Task: estimate the PET-OMat-S (machine-learned potential) result for PdAuIn2 [Fm-3m].
Answer: aggregate compressional wave velocity VP 3.188 km/s, polycrystalline transverse sound velocity 0.946 km/s and θD from elastic constants 119.5 K

Task: estimate the PBEsol result for V2Rb2Br5Cl [Amm2, orthorhombic] (remark: not the ground state; without LO-TO splitting).
Answer: highest optical phonon frequency at Γ 305 cm⁻¹

Q: What does MACE-MPA-0 (machine-learned potential) give for Na2Ni3Se4 [Fmmm]?
A: The E_f is -0.54 eV atom⁻¹.

Q: What does HSEsol give for Y4Au3Li [P4/mmm] (+2.4% biaxial strain in the (001) plane)?
A: The density of states within about 0.2 eV of the Fermi energy is 0.492 states/eV per atom, the strain energy is 11.99 meV per atom and the direction-averaged in-plane stress σip (positive for tension) is 3.110 GPa.

Task: estimate the SevenNet-0 (machine-learned potential) result for AuAlS2 [P2/c].
Answer: E_f -0.68 eV atom⁻¹

Task: estimate the PET-OMat-S (machine-learned potential) result for lanthanum ruthenium germanide (LaRuGe2) [R-3m, rhombohedral].
Answer: C11 178.8 GPa, C12 107.6 GPa, C13 67.18 GPa, C33 128.5 GPa and C44 53.84 GPa

Q: What does PET-OMat-S (machine-learned potential) give for yttrium palladium telluride (Y2PdTe) [R3m, rhombohedral]?
A: The volume per atom is 27.6 Å^3/atom.

Q: What does PBEsol give for magnesium cadmium beryllium telluride (MgCd2Be2Te5) [I-4m2, tetragonal] (+2.25% shear strain between [001] and [110])?
A: The computed min. direct gap is 1.534 eV.

Task: estimate the PBEsol result for LaMgZn2Al2 [P-3m1] (remark: without LO-TO splitting).
Answer: highest optical phonon frequency at Γ 297 cm⁻¹

Task: estimate the PET-MAD-S 1.6 (machine-learned potential) result for InSc2Hf intermetallic [P4/mmm, tetragonal] (remark: doubtful: it relaxed to a cell whose proportions differ from the given one's by over 8%).
Answer: volume per atom 22.7 Å^3/atom

Q: What does LDA (VWN) give for Pt2MoSe4Te2 [P-3m1, trigonal]?
A: The density of states within about 0.2 eV of the Fermi energy is 0.506 states/eV per atom and the maximum local spin moment is 0.000 μ_B.

Q: What does HSE06 give for indium aluminum antimonide (InAlSb2) [P-4m2, tetragonal] (-1.6% biaxial strain in the (001) plane)?
A: The εzz (z normal to the (001) plane) is 1.558 %.

Q: What does SCAN give for copper indium gallium sulfide (Cu2InGaS4) [I-4, tetragonal]?
A: The computed E_gap is 0.73 eV.

Task: estimate the HSE12s+SOC result for Sc2HfCu [P4/mmm] (-1% uniaxial strain along [001]).
Answer: volume per atom 20.6 Å^3/atom

Task: estimate the PBEsol result for Hf2ZrAl [P4/mmm].
Answer: θD from elastic constants 313.4 K

Task: estimate the HSE06 result for chalcopyrite CdSiAs2 [I-42d, tetragonal] (+3% shear strain between [110] and [001]).
Answer: average distance from each atom to its closest neighbor 2.430 Å, shortest bond length from Cd to its first coordination sphere 2.646 Å and maximum distance from Cd to its first-shell neighbors 2.657 Å

Q: What does HSE12s give for cesium aluminum vanadium telluride (Cs2AlVTe4) [C2, monoclinic]?
A: The magnetization M is 0.25 μ_B/atom.

Task: estimate the r2SCAN result for Ca2Pd2Ag [Immm].
Answer: volume per atom 21.8 Å^3/atom

Q: What does PBEsol give for lead cadmium selenide (PbCd3Se4) [Cm, monoclinic]?
A: The E_f is -0.48 eV atom⁻¹.

Task: estimate the PET-OMat-S (machine-learned potential) result for hafnium zirconium titanium nitride (Hf2ZrTiN4) [P4mm, tetragonal].
Answer: lowest zone-center optical phonon frequency (negative if imaginary) 108.6 cm⁻¹

Q: What does r2SCAN give for Zn2SiO4-III (-0.5% biaxial strain in the (010) plane)?
A: The lattice constant a is 10.23 Å, the lattice constant b is 6.688 Å, the unit-cell parameter c is 5.039 Å, the theoretical density is 4.294 g/cm3, the average distance from each atom to its closest neighbor is 1.722 Å and the shortest bond length from O to its first coordination sphere is 1.627 Å.
As measured, Zn2SiO4 (Pnma) has a = 10.29, b = 6.671, c = 5.069 Å (synchrotron powder XRD, on the paper's own axes). As measured, unstrained Zn2SiO4 (willemite, R-3) has a density of 4 g/cm³ (specific gravity of mineral).

Q: What does RS-DDH+SOC give for yttrium gallium fluoride (YGaF6) [R-3, rhombohedral] (on the lattice of InGaF6)?
A: The computed min. direct gap is 12.40 eV.

Q: What does PET-OMAD-S (machine-learned potential) give for Sb3GaPAs3 [R3m, rhombohedral]?
A: The volume per atom is 31.3 Å^3/atom.

Task: estimate the BLYP result for Mg4SSe3 [Pm-3m, cubic] (-1.6% uniaxial strain along [110]).
Answer: volume per atom 21.1 Å^3/atom

Task: estimate the RS-DDH result for Cs2KLaCl6 [Fm-3m].
Answer: computed min. direct gap 8.232 eV

Q: What does PBEsol give for Pb2MgSSe2 [Imm2] (+0.75% uniaxial strain along [100])?
A: The lowest zone-center optical phonon frequency (negative if imaginary) is 41.45 cm⁻¹.

Task: estimate the HSE06 result for lithium tantalum fluoride (LiTaF6) [Fm-3m, cubic].
Answer: volume per atom 15.2 Å^3/atom

Task: estimate the r2SCAN result for Cd3Cu [Pmm2] (on the lattice of Ag3Cu).
Answer: density of states within about 0.2 eV of the Fermi energy 0.217 states/eV per atom, orientationally averaged unscreened plasma frequency 8.821 eV and ρ × λ (directional average) 9.576 10⁻¹⁶ Ω m²

Task: estimate the r2SCAN+rVV10 result for CoNiIn2 intermetallic [P4/mmm, tetragonal].
Answer: magnetization M 0.29 μ_B/atom

Q: What does DD-RSH-CAM give for Al2AgCuC2O2Cl8 [P1, triclinic] (+0.75% uniaxial strain along [010])?
A: The computed min. direct gap is 8.392 eV.

Q: What does HISS give for NbV2Ga3 intermetallic [C2/m, monoclinic]?
A: The volume per atom is 14.5 Å^3/atom.

Q: What does r2SCAN+rVV10 give for zirconium manganese oxide (ZrMn2O6) [P-31m, trigonal] (at 2.5 GPa) (remark: not the ground state)?
A: The volume per atom is 10.2 Å^3/atom.